Computed values

Crystal; Space group; Case; Functional; Volume [Å³/atom]; experimental value
AuBi; P3m1, No. 156; -; PET-OMAD-S (machine-learned potential); 26.1; -
hcp Hf; P63/mmc, No. 194; -; r²SCAN; 22.2; volume 22.38 Å³/atom (diffraction)
MgHfO3; Cm, No. 8; -; GGA-PBE; 11.0; -
HfTi3O8; Immm, No. 71; -1% axial strain in the [010] direction; GFN1-xTB (tight binding); 9.6; -
Fe2Pt3Pd3; P4mm, No. 99; -; EAM (force field); 13.9; -
BC2N; P2221; -; MACE-MPA-0 (machine-learned potential); 6.0; -
Cd2Zn2S3Te; P3m1, No. 156; -; PBE+D3; 24.5; -
Sb2B3N5; Fmm2, No. 42; -; rev-vdW-DF2; 12.3; -
Sn3Ge3As8; R3, No. 146; -1% axial strain in the [0001] direction; r²SCAN; 25.3; -
ScGaO3; Cm; -0.8% biaxial strain in the (010) plane; CHGNet 0.3.0 (machine-learned potential); 11.5; -
Ca2SbBr; P-6m2, No. 187; -; GGA-PBEsol; 36.4; -
InP3O9; Cc, No. 9; -1% isotropic strain within the (001) plane; r²SCAN; 13.1; unstrained InP3O9 (Cc): volume 13.12 Å³/atom (diffraction)
LiCuZr4S8; F-43m, No. 216; -; GFN1-xTB (tight binding); 20.3; -
δ-WN; -; -1% axial strain in the [1-100] direction; PET-OMat-S (machine-learned potential); 10.3; unstrained WN (P-6m2): volume 10.23 Å³/atom (diffraction)
Cu3Au-type TiPt3; -; +0.5% isotropic strain within the (110) plane; MEAM (force field); 15.4; unstrained TiPt3 (Pm-3m): volume 14.80 Å³/atom (diffraction)
Hf2Zr2NbN5; R3m; -; GGA-PBE; 11.7; -
LiZnSb; P4/nmm, No. 129; +1.5% isotropic strain within the (100) plane; r²SCAN; 21.4; -
BaSr2Ti3O9; P-3m1, No. 164; -1% isotropic strain within the (0001) plane; MACE-MPA-0 (machine-learned potential); 12.4; -
CoI2; P-3m1, No. 164; at a pressure of 0.5 GPa; rev-vdW-DF2; 26.2; -
Ni2Co5Pt3; P3m1, No. 156; -; EAM (force field); 12.5; -
Ba2SnTiO6; P4/mmm, No. 123; -; GGA-PBEsol; 13.4; -
GaAlP2; P-4m2, No. 115; -; r²SCAN; 20.4; -
hexagonal close-packed Ti; -; +1% isotropic strain within the (0001) plane; r²SCAN; 17.5; unstrained Ti (P63/mmc): volume 17.64 Å³/atom (diffraction)
damiaoite (PtIn2); -; -; GGA-PBEsol; 21.6; volume 21.48 Å³/atom (diffraction)
TlGaSeTe; Fmmm, No. 69; -0.8% axial strain in the [100] direction; GGA-PBEsol; 27.4; -
Al2GaP2As; P3m1; +1% uniaxial strain along [11-20]; GGA-PBE; 21.9; -
WC-type NbN; -; -; PBE+rVV10L; 11.1; volume 10.44 Å³/atom (diffraction)
CaZrPd4Bi2; R-3m, No. 166; at a pressure of 2 GPa; SevenNet-l3i5 (machine-learned potential); 20.6; -
TlMnF3; Pm-3m; -; PET-OMat-S (machine-learned potential); 16.1; -
ZnTe; P63mc, No. 186; +0.75% axial strain in the [11-20] direction; MACE-MPA-0 (machine-learned potential); 30.0; unstrained ZnTe (F-43m): volume 28.08 Å³/atom (diffraction)
BaTiO3; C2221; +2.4% biaxial strain in the (001) plane; PET-OMAD-S+D3(BJ) (machine-learned potential); 13.2; unstrained BaTiO3 (R3m): volume 12.84 Å³/atom (diffraction)
Y2MoN2O2; P-6m2; at 2.5 GPa; MACE-MPA-0 (machine-learned potential); 14.2; -